Mg2NiPdGa4 (Amm2, #38); r2SCAN meta-GGA; volume: 16.1 Å³ per atom
PtSiS (P2_13, #198); r2SCAN meta-GGA; volume: 16.3 Å³ per atom
ZnMn4S8 (F-43m, #216); r2SCAN meta-GGA; volume: 18.6 Å³ per atom
CaPdIO6 (P-31c, #163); r2SCAN meta-GGA; volume: 13.2 Å³ per atom
Y6CrTe2 (P-62m, #189); r2SCAN+rVV10; volume: 27.8 Å³ per atom
LuBiRu2O7 (Imma); r2SCAN meta-GGA; volume: 12.1 Å³ per atom
SrPt2Bi2 (P4/nmm, #129); r2SCAN+rVV10; volume: 25.3 Å³ per atom
La4GePTe2 (P2/m, #10); r2SCAN+rVV10; volume: 31.5 Å³ per atom
RbPF6 (R-3m); r2SCAN meta-GGA; volume: 14.8 Å³ per atom
RbLiCoBr4 (P2_1/m, #11); r2SCAN+U+rVV10; volume: 29.8 Å³ per atom
RbKPdAs (Ama2); r2SCAN+rVV10; volume: 28.6 Å³ per atom
orthorhombic CrB; r2SCAN meta-GGA; volume: 8.3 Å³ per atom [experiment: volume = 8.50 Å³/atom (diffraction)]
V4MnRh5 (P4/mmm, #123); r2SCAN meta-GGA; volume: 13.7 Å³ per atom
CsCd4As3 (R-3m, #166); r2SCAN+rVV10; volume: 27.7 Å³ per atom [experiment: CsCd4As3 (P4/mmm): volume = 27.29 Å³/atom (200 K, diffraction)]
Fe3(AsO4)2(O2)4 (P1, #1); r2SCAN+U; volume: 13.5 Å³ per atom
Ra2YbAmO6 (Fm-3m, #225); r2SCAN meta-GGA; volume: 16.4 Å³ per atom